Computed values

r2SCAN predicts that PdRh$_2$Zn (I$\bar{4}$m2, #119) has a D$_{calc}$ of 11.29 g cm⁻³, a mean nearest-neighbour (NN) spacing of 2.694 angstrom, a cell length a of 3.825 angstrom, a c of 7.590 angstrom and a Pd-site bond length averaged over the 12 nearest neighbours of 2.698 angstrom.
HSE06 predicts that Ba$_2$ZrTiN$_4$ (P4mm, #99) ((001) in-plane biaxial strain of -1.2%) has an out-of-plane strain normal to (001) of 1.489 %.
HSE06 gives TiCr$_2$SiC$_4$ (P3m1, #156) (remark: doubtful; without LO-TO splitting) a highest optical phonon frequency at Γ of 788 cm⁻¹.
r²SCAN+rVV10 gives Zr$_3$Co$_4$Ge$_4$ (Immm, #71) a volume per atom of 14.7 Å³ per atom.
HSE06 gives La$_2$Pt$_3$Si (Pmm2, #25) a computed electronic band gap of 0.00 eV.
TASK predicts that GaAsO$_4$ (gallium orthoarsenate) (I$\bar{4}$, #82) has a hole effective mass m$_h$* harmonically averaged over directions of 4.274 m_0.
PBEsol gives Y$_2$LuAlO$_6$ (R$\bar{3}$, #148) a lowest Γ-point phonon frequency excluding acoustic modes (imaginary reported as negative) of 136.6 cm⁻¹, a ⟨ε$_∞$⟩ of 4.326, a mean κ$_{lat}$ (T = 300 K) of 5.755 W/m·K, a κ$_L$ (⊥ c, 300 K) of 6.226 W/m·K, a c-axis phonon thermal conductivity κ$_{ph}$ at T = 300 K of 4.814 W/m·K and a directionally averaged lattice thermal conductivity at 300 K without isotope scattering of 5.756 W/m·K.
AM05 gives CsNbO$_3$ (caesium niobate) (P4mm, #99) (remark: doubtful) a conduction-band effective mass of 0.48 m_0.
r2SCAN gives SrSc$_2$O$_4$ (strontium scandate) (P2$_1$/m, #11) a lowest Γ-point phonon frequency excluding acoustic modes (imaginary reported as negative) of 84.64 cm⁻¹, a ⟨ε$_∞$⟩ of 3.821 and a direction-averaged n(0) of 1.955.
r²SCAN+SOC predicts that In4NSb3 (Pmm2) has an electronic density of states near the Fermi level (within about 0.2 eV) of 0.093 states/eV per atom.
MS1 predicts that Sc$_2$AsPO$_6$ (R3m, #160) has a volume per atom of 14.8 Å³ per atom.
r2SCAN gives Sr$_2$GeS$_4$ (P2$_1$/m, #11) a cell length a of 6.737 angstrom, a lattice constant b of 6.725 angstrom, a c of 8.246 angstrom, a D$_{calc}$ of 3.517 g cm⁻³, a mean nearest-neighbour (NN) spacing of 2.433 angstrom and a β angle of the conventional unit cell of 108.1 degrees. In experiments on it, the density is 3.56 g/cm³ (monoclinic, calculated from X-ray cell).
r2SCAN gives ScIn$_2$AlN$_4$ (C2/m, #12) a hole effective mass m$_h$* harmonically averaged over directions of 0.506 m_0.
r²SCAN+D3(BJ)-ATM gives cristobalite-type germanium oxide (P4$_1$2$_1$2, #92) (+3% biaxial strain in (110), no Poisson relaxation) a lowest Γ-point phonon frequency excluding acoustic modes (imaginary reported as negative) of 69.52 cm⁻¹, a ⟨ε$_∞$⟩ of 2.731 and a direction-averaged n(0) of 1.653. Experimentally, unstrained GeO2 (P42/mnm) has an electronic permittivity of 4.4 (along c). Experimentally, unstrained GeO2 (amorphous) has a refractive index of 1.607 (at 589 nm).
LDA gives PdAg$_5$ (Cmmm, #65) ((100) in-plane biaxial strain of +2.4%) an electronic density of states near the Fermi level (within about 0.2 eV) of 0.292 states/eV per atom.
PBE0 predicts that Mg$_2$ZnO$_3$ (I4/mmm, #139) (+1.2% [110] uniaxial strain) has a computed electronic band gap of 4.99 eV.